Experimentally, BaMoO4 (I41/a) has an optical gap of 4.47 eV (scheelite, powder, ball-milled 30 min at 850 rpm, crystallite size 27 nm, UV-Vis absorption). Calculations on scheelite-type BaMoO4 (space group I41/a) (on the r2SCAN structure) with G0W0@r2SCAN, plus r2SCAN's shift by spin-orbit coupling yield a calculated E_g of 6.60 eV.

With HSEsol, we obtain for EuVO4 (space group I41/amd) a calculated E_g of 3.56 eV.

In experiments on SiP (Cmc21), the band gap is 1.71 eV. Calculations on orthorhombic SiP (space group Cmc21, orthorhombic) with B3LYP (remark: it relaxed far from the starting structure) yield a calculated E_g of 3.00 eV.

As measured, NaSbS2 (C2/c) has an optical gap of 1.73 eV (at room temperature, by diffuse reflectance, on a powder). With r2SCAN0, we obtain for monoclinic NaSbS2 (using the r²SCAN-relaxed structure) a calculated E_g of 2.35 eV.

Measurements on OsSi (P213) find a band gap of 0.34 eV (cubic). Calculations on FeSi-type OsSi (space group P213) (on the r2SCAN structure) with G0W0@r2SCAN yield a calculated E_g of 0.95 eV.

Calculations on Er3Al5O12 garnet with B3LYP (remark: 4f levels left out) yield a calculated E_g of 6.78 eV.

In the lab, HgIn2S4 (Fd-3m) shows a band gap of 2.0 eV (spinel). Calculations on HgIn2S4 thiospinel (using the r²SCAN-relaxed structure) with G0W0@r2SCAN yield a calculated E_g of 1.55 eV.

As measured, BaZnOS (Cmcm) has an optical gap of 3.9 eV (give or take 0.3, at an unstated temperature, by diffuse-reflectance spectroscopy). Calculations on BaZnOS (space group Cmcm, orthorhombic) with HSE06+D3 yield a calculated E_g of 3.31 eV.

As measured, ZnS2 (Pa-3) has a band gap of 2.7 eV. With G0W0@r2SCAN, we obtain for ZnS2 (space group Pa-3, cubic) (using the r²SCAN-relaxed structure) a calculated E_g of 2.73 eV.

As measured, Nb3Se5Cl7 (P21/m) has a band gap of 1.49 eV (monoclinic, 300 K). Calculations on Nb3Se5Cl7 (space group P21/m, monoclinic) (structure relaxed with r2SCAN+rVV10) with CAM-B3LYP yield a calculated E_g of 4.95 eV.

Calculations on ZrGeO4 (space group I41/a) with HSE06+D3 yield a calculated E_g of 5.93 eV.

Calculations on tetragonal scheelite BiVO4 with HSE06, corrected for spin-orbit coupling yield a calculated E_g of 3.20 eV.